First-principles data

In the lab, unstrained Fe (Im-3m) shows a volume of 11.76 Å³/atom (298 K, diffraction). r²SCAN predicts that Fe in #139 (uniaxially strained by -0.8% along [100]) has a mean atomic volume of 11 Å3/atom.
SevenNet-0 (machine-learned potential) gives ordered Sn₀.₅Ge₀.₅S₁.₅Se₀.₅ in #46 a mean atomic volume of 23 Å3/atom.
GGA-PBE predicts that MgZrO₃ in #140 has a mean atomic volume of 13 Å3/atom.
GGA-PBE gives SrPbTi2O6 in Fm-3m a mean atomic volume of 12 Å3/atom.